Simulation summary

compound  symmetry  system  experiment  functional  remark  result
CuCd2GaTe2S2  C2  -  -  HSE  -  hole effective mass (harmonic mean over directions) 0.385 m_0; excess enthalpy over a mechanical mixture of I-42m CuCd2GaTe4 and I-42m CuCd2GaS4 28.91 meV/atom
rhombohedral Lu3TeSe2H3  R32  -  -  PBEsol+D3(BJ)  -  hole effective mass (harmonic mean over directions) 0.138 m_0; excess enthalpy over a mechanical mixture of P-6m2 LuTeH and P-6m2 LuSeH 26.18 meV/atom
orthorhombic La2PbO5  Pbam  -  -  GGA-PBEsol  doubtful  hole effective mass (harmonic mean over directions) 1.799 m_0
rhombohedral Y3SbO6  R-3  -  -  TM  doubtful  hole effective mass (harmonic mean over directions) 2.109 m_0
Sn2HfF8  C2/m  sheet, 1 layer  -  HISS  doubtful  hole effective mass (harmonic mean over directions) 2.004 m_0
tetragonal K3NaOBr2  I4mm  -  -  GGA-PBEsol  doubtful  hole effective mass (harmonic mean over directions) 1.421 m_0
tetragonal Th2NBiO  I-4m2  -  -  mBEEF  -  hole effective mass (harmonic mean over directions) 0.265 m_0
monoclinic Cs4Pb4I3Cl9  Pm  -  -  GGA-PBEsol  doubtful  hole effective mass (harmonic mean over directions) 1.664 m_0
triclinic LiCN4H2O  P-1  isolated sheet, 1 layer thick  -  PBEsol+D3  doubtful  hole effective mass (harmonic mean over directions) 8.579 m_0
BaAl2S4  P4/nbm  -  -  r²SCAN  doubtful  hole effective mass (harmonic mean over directions) 0.908 m_0
trigonal Li2UBr6  P-31c  isolated sheet, number of layers: 2  -  rVV10  not the ground state; doubtful  hole effective mass (harmonic mean over directions) 5.561 m_0
Be2Si2As3P  C2  -  -  GGA-PBEsol  -  hole effective mass (harmonic mean over directions) 0.254 m_0; Hill shear modulus 60.65 GPa; Hill-averaged Young's modulus 147.3 GPa; highest Gamma-point phonon wavenumber of the calculated cell 575.6 cm-1; excess enthalpy over a mechanical mixture of I-42d BeSiP2 and I-42d BeSiAs2 3.519 meV/atom; Poisson's ratio (Voigt–Reuss–Hill average) 0.214
triclinic Sn2SiGe3Se12  P1  -  -  PBEsol+D3(BJ)  doubtful  hole effective mass (harmonic mean over directions) 1.116 m_0
hexagonal CaZnPH  P63mc  -  -  r2SCAN+rVV10  -  hole effective mass (harmonic mean over directions) 0.413 m_0
monoclinic CrPS3Te  C2/m  isolated sheet, number of layers: 2  -  r2SCAN+rVV10  doubtful  hole effective mass (harmonic mean over directions) 1.355 m_0
tetragonal CsK3Te2Cl8I4  P-4m2  -  -  r²SCAN  -  hole effective mass (harmonic mean over directions) 0.983 m_0; median photon energy of the optical transitions 4.952 eV
monoclinic Cd2Zn2Hg2S3Se3  Cm  -  -  v2-sregTM  -  hole effective mass (harmonic mean over directions) 0.208 m_0; median photon energy of the optical transitions 4.876 eV
monoclinic AlNbO4  C2/c  -  -  vdW-DF-cx  -  hole effective mass (harmonic mean over directions) 1.101 m_0
orthorhombic Hf2SSe3  Pmn21  isolated sheet, 1 layer thick  -  GLLB-SC  -  hole effective mass (harmonic mean over directions) 0.227 m_0
trigonal Bi6Cu2SiGeSe14  P3  -  -  r²SCAN  doubtful  hole effective mass (harmonic mean over directions) 0.923 m_0
monoclinic CaOBr  C2/m  isolated sheet, 1 layer thick  -  r²SCAN  doubtful  hole effective mass (harmonic mean over directions) 0.905 m_0
Zr3Pd4SbPAs2  Fmm2  -  -  rSCAN  -  hole effective mass (harmonic mean over directions) 0.349 m_0
trigonal AlSiS3  P-31m  -  -  r²SCAN  -  hole effective mass (harmonic mean over directions) 1.401 m_0
orthorhombic Cd2HgS2Se  Cmc21  -  -  r2SCAN+SOC  -  hole effective mass (harmonic mean over directions) 0.289 m_0
tetragonal Cd2SiGeP4  I-4  -  -  GLLB-SC  -  hole effective mass (harmonic mean over directions) 0.298 m_0
orthorhombic ScInN2  Pmc21  -  -  TASK  -  hole effective mass (harmonic mean over directions) 1.619 m_0
cubic Mg6NiO8  Fm-3m  -  -  HSE  doubtful  hole effective mass (harmonic mean over directions) 1.319 m_0
TlGaO2  Ima2  -  -  LDA  -  hole effective mass (harmonic mean over directions) 1.529 m_0
Ti2RuPtBi2  I-42d  -  -  r²SCAN  -  hole effective mass (harmonic mean over directions) 0.479 m_0
rutile-type SiO2  -  -  -  GGA-PBEsol  -  hole effective mass (harmonic mean over directions) 1.223 m_0
monoclinic Al2Si2O7  P21/c  -  -  MS0  doubtful  hole effective mass (harmonic mean over directions) 3.208 m_0
orthorhombic Hg2GeTe4  Fmm2  -  Hg2GeTe4 (I-4): hole mass = 0.21 m_e (polycrystal, 323 K, density-of-states mass from Seebeck and Hall data)  HSE  -  hole effective mass (harmonic mean over directions) 0.205 m_0